DFT results

We ran DFT-PBEsol on Mg2SnHfO6 (R3) and found that its reciprocal of the direction-averaged inverse hole effective mass is 1.852 m0.
When AlB2As3 (P-6m2) (at 4 GPa) is calculated with DFT (LDA), the average DOS within approximately ±0.4 eV of the Fermi level is 0.255 states/eV per atom.
We ran PET-OMAD-S (machine-learned potential) on WMoN2 (P-3m1) and found that its elastic modulus C44 is 296.5 GPa.
We ran DFT-PBEsol on D0a TaNi3 and found that its a is 4.193 Å, its b-axis length is 5.046 Å, its length of lattice vector c is 4.493 Å, its density is 12.47 g/cm³ and its average nearest-neighbour interatomic distance is 2.498 Å. In experiments on TaNi3 (Pmmn), a = 4.25, b = 5.114, c = 4.542 Å (diffraction, on the paper's own axes).